First-principles data

| Crystal | Space group | Case | measured | Functional | Remark | Result |
|---|---|---|---|---|---|---|
| YPtAu4 | F-43m | - | - | SevenNet-l3i5 (machine-learned potential) | - | lowest Γ-point phonon frequency excluding acoustic modes (imaginary reported as negative) -45.34 1/cm |
| InAl4N2As3 | #119 | - | - | SevenNet-0 (machine-learned potential) | doubtful: it relaxed to a cell whose proportions differ from the given one's by over 8% | lowest Γ-point phonon frequency excluding acoustic modes (imaginary reported as negative) 16.45 1/cm |
| RhCo2Ru2Al5 | #123 | - | - | MACE-MPA-0 (machine-learned potential) | - | lowest Γ-point phonon frequency excluding acoustic modes (imaginary reported as negative) 78.80 1/cm |
| Si | C2/m | +2.4% biaxial strain in the (010) plane | - | DFT-PBEsol | - | lowest Γ-point phonon frequency excluding acoustic modes (imaginary reported as negative) 82.88 1/cm |
| LiGe2 | #166 | - | - | DFT (r2SCAN) | - | lowest Γ-point phonon frequency excluding acoustic modes (imaginary reported as negative) 190.5 1/cm |
| ordered SrInAs0.25P0.75 | #6 | - | - | PET-OMAD-S (machine-learned potential) | - | lowest Γ-point phonon frequency excluding acoustic modes (imaginary reported as negative) 44.96 1/cm |
| ScGaAlN3 | #156 | - | - | MACE-MPA-0+D3(BJ) (machine-learned potential) | - | lowest Γ-point phonon frequency excluding acoustic modes (imaginary reported as negative) 123.7 1/cm |
| NiMgAs | #216 | - | - | PET-OMat-S (machine-learned potential) | - | lowest Γ-point phonon frequency excluding acoustic modes (imaginary reported as negative) 177.7 1/cm |
| Y2FeMoCSi2 | #8 | - | - | PET-OMat-S (machine-learned potential) | - | lowest Γ-point phonon frequency excluding acoustic modes (imaginary reported as negative) 139.6 1/cm |
| RhRu6 | #166 | - | - | PET-OMAD-S (machine-learned potential) | - | lowest Γ-point phonon frequency excluding acoustic modes (imaginary reported as negative) 78.32 1/cm |
| BaTiO3 | Amm2 | - | refractive index 2.395 (orthorhombic, at 589 nm, least principal value); BaTiO3 (tetragonal perovskite, P4mm): electronic permittivity 5.3 (single crystal, ellipsometry) | DFT-PBEsol | - | lowest Γ-point phonon frequency excluding acoustic modes (imaginary reported as negative) -74.08 1/cm; average high-frequency dielectric constant 6.055; n_avg (long-wavelength limit, mean over directions) 2.461 |
| SrPd2O6 | P-31m | - | - | DFT-PBEsol | - | lowest Γ-point phonon frequency excluding acoustic modes (imaginary reported as negative) 119.3 1/cm |